Computed values

## AsGa2In4P5 [P3m1]
v2-sregTM results
harmonic average of the effective mass of holes over crystal directions: 0.186 m_e

## H4La4S2SeTe [C2/m], +1.5% (010) biaxial strain
DFT (PBEsol) results
volume per atom: 19.2 Å^3/atom

## AcAlLi2SSe2Te [P1]
PBE0 results
remark: doubtful: it includes the strain energy of another functional's geometry
Li2AcAlSe3S–Li2AcAlTe3S mixing energy (Cm endmembers as reference): 9.243 meV atom⁻¹

## BGaP2 [P3m1], +2.4% (10-10) biaxial strain
PET-OMAD-S (machine-learned potential) results
E_strained − E_unstrained: 12.93 meV atom⁻¹
average in-plane stress (σxx + σyy)/2 (tensile > 0): 5.267 GPa

## Br2GeI [C2/m], at 2 GPa
HSE06+D3 results
calculated lowest direct bandgap: 3.280 eV

## In [Pm-3n]
PBEsol+D3(BJ) results
volume per atom: 24.6 Å^3/atom
measured: In (I4/mmm): volume = 26.02 Å³/atom (diffraction)

## Hf3O8Sn [P-43m]
HSE06 hybrid DFT results
calculated electronic band gap: 5.78 eV

## MgZnSSe [Pmm2]
HSE06 hybrid DFT results
calculated electronic band gap: 3.16 eV